Al₂AuPdTa₂ (C2/m, no. 12) by EAM (force field) (remark: doubtful: it relaxed to a cell whose proportions differ from the given one's by over 8%; without LO-TO splitting) -> highest optical phonon frequency at Γ 413 1/cm
LiTaF6 (C2/m) by DFT (PBEsol) (remark: without LO-TO splitting) -> highest optical phonon frequency at Γ 697 1/cm
RhCoIr₂Ba₂B₄ (C222, no. 21) by DFT (PBEsol) (remark: without LO-TO splitting) -> highest optical phonon frequency at Γ 730 1/cm
SnNi₂O₄ (Fd3̄m, no. 227) by hybrid DFT (HSE06) (remark: not the ground state; without LO-TO splitting) -> highest optical phonon frequency at Γ 718 1/cm
NiAs-type magnesium telluride (P6₃/mmc, no. 194) by DFT (r2SCAN) (remark: without LO-TO splitting) -> highest optical phonon frequency at Γ 308 1/cm
Al₂S₂Se (Immm, no. 71) by DFT (PBEsol) (remark: without LO-TO splitting) -> highest optical phonon frequency at Γ 391 1/cm
AlNiMoW (F4̄3m, no. 216) by SOGGA11 (remark: without LO-TO splitting) -> highest optical phonon frequency at Γ 287 1/cm
L12 Ni₃Ge (Pm3̄m, no. 221), -4.5% biaxial (111) strain at constant perpendicular cell length by DFT (r2SCAN) (remark: without LO-TO splitting) -> highest optical phonon frequency at Γ 376 1/cm
Ga₃AgAs₂S₂ (P4̄m2, no. 115), using the AgGa₃As₂Se₂ cell parameters by DFT (PBEsol) (remark: without LO-TO splitting) -> highest optical phonon frequency at Γ 301 1/cm
indium(II) selenide (InSe) (C2/m, no. 12), -3% [001] uniaxial strain by rVV10 (remark: doubtful: it relaxed to a cell whose proportions differ from the given one's by over 8%; without LO-TO splitting) -> highest optical phonon frequency at Γ 199 1/cm [lab value: unstrained InSe (gamma (layered), R3m): highest zone-centre phonon 227 cm⁻¹ (Raman)]
AlScMg₂ (P4/mmm, no. 123) by rVV10 (remark: without LO-TO splitting) -> highest optical phonon frequency at Γ 290 1/cm
SnAu₂Sc (I4/mmm, no. 139) by rev-vdW-DF2 (remark: without LO-TO splitting) -> highest optical phonon frequency at Γ 160 1/cm
LuKO₂ (P6₃/mmc, no. 194) by r²SCAN+D3(BJ)-ATM (remark: without LO-TO splitting) -> highest optical phonon frequency at Γ 516 1/cm
ZnCuAg4 (C2/m) by PET-MAD-S 1.6 (machine-learned potential) (remark: without LO-TO splitting) -> highest optical phonon frequency at Γ 183 1/cm
TePBr (P3m1, no. 156) by rev-vdW-DF2 (remark: without LO-TO splitting) -> highest optical phonon frequency at Γ 325 1/cm
rhombohedral elemental selenium (R3̄, no. 148), under 4 GPa by vdW-DF3-opt2 (remark: without LO-TO splitting) -> highest optical phonon frequency at Γ 194 1/cm [lab value: Se (chain-structured selenium, P3121) at ambient pressure: highest zone-centre phonon 236 cm⁻¹ (powder, Raman spectroscopy)]